First-principles data

| Compound | Symmetry | System | lab value | Functional | Remark | Atomic volume [Å^3/atom] |
|---|---|---|---|---|---|---|
| MnFe3 | Pmma | - | - | PET-OMat-S (machine-learned potential) | - | 11 |
| Fe3Pd4 | C2/m | - | - | HSE12s | - | 15 |
| NbCr4Mo2 | R-3m | - | - | DFT-PBEsol | - | 13 |
| VZrCN | R3m | - | - | optB88-vdW | - | 11 |
| Ba2BiPbS6 | P4/mmm | - | - | DFT-r2SCAN | - | 28 |
| alpha-KrF2 | I4/mmm | at 1.5 GPa | - | PET-MAD-S 1.6+D3(BJ) (machine-learned potential) | - | 18 |
| indium monosulfide | P6_3/mmc | at 2 gigapascals | InS (Pnnm) at ambient pressure: volume 23.29 Å³/atom (diffraction) | HSE06+D3 | - | 25 |
| molybdenum oxydibromide | C2/m | +2.4% equibiaxial strain in (100) | - | DFT (LDA) | - | 21 |
| KTlO | C2/m | uniaxially strained by -0.8% along [100] | unstrained KTlO (C2/m): volume 23.41 Å³/atom (diffraction) | N12 | - | 24 |
| BaAgAsS4 | I-4 | - | - | DFT-PBEsol | doubtful: it relaxed to a cell whose proportions differ from the given one's by over 8% | 29 |
| ZnNbVO6 | Cm | - | - | r²SCAN-L | - | 12 |
| xenon | Fm-3m | initial space group R-3m | - | PBEsol+D3 | - | 54 |
| Y4CSeS | Imma | - | - | PET-MAD-S 1.6 (machine-learned potential) | - | 24 |
| BaCoNi3O8 | R-3m | - | - | CHGNet 0.3.0 (machine-learned potential) | - | 14 |
| Sc3ZrPd2 | P4/mmm | - | - | DFT-r2SCAN | - | 20 |
| LuScNb2Si2 | P4mm | - | - | PET-OMAD-S (machine-learned potential) | - | 19 |
| gallium trichloride | P-1 | - | GaCl3 (C2/m): volume 29.31 Å³/atom (diffraction) | DFT (LDA) | - | 26 |
| C6H8N2O2 | P21/c | - | volume 9.13 Å³/atom (100 K, diffraction) | rVV10 | - | 8 |
| SnZnSe2 | P6_3mc | - | - | rev-vdW-DF2 | - | 28 |
| C18H4F4N4Te4 | P-1 | - | - | HSE06+D3 | - | 14 |
| ordered Ge5Sn1.5Si0.5C | Cm | uniaxially strained by +2.4% along [010] | - | SevenNet-l3i5 (machine-learned potential) | - | 23 |
| Sc5Co4In | P4/mmm | - | - | DFT-HSE06 | doubtful | 18 |
| InAl3BP5 | R3m | - | - | DFT-r2SCAN | - | 20 |
| LiBSe2 | I-42d | - | - | MACE-MPA-0 (machine-learned potential) | - | 18 |
| RuFe2ZnC | P4/mmm | +2.4% uniaxial strain along [001] | - | mBEEF | - | 12 |
| Rn | Fm-3m | - | - | r²SCAN+D3(BJ) | - | 66 |
| Gd3Ag3Si2Ge | P-62m | - | - | DFT-HSE06 | - | 21 |
| CH3N3O2Se | P-1 | - | - | r²SCAN+D3(BJ) | - | 12 |
| chalcopyrite silver aluminium sulfide | - | - | volume 20.80 Å³/atom (diffraction) | HSE12 | - | 21 |
| Pd4CuIn5 | P3m1 | +2% equibiaxial strain in (0001) | - | PET-MAD-S 1.6 (machine-learned potential) | - | 19 |
| C10H10O4Te2 | P-1 | at 1 gigapascals | - | rVV10 | - | 11 |
| C4H5NO4S | P-1 | +1% biaxial strain in the (100) plane | unstrained C4H5NO4S (P-1): volume 10.29 Å³/atom (150 K, diffraction) | r²SCAN+D3(BJ) | - | 10 |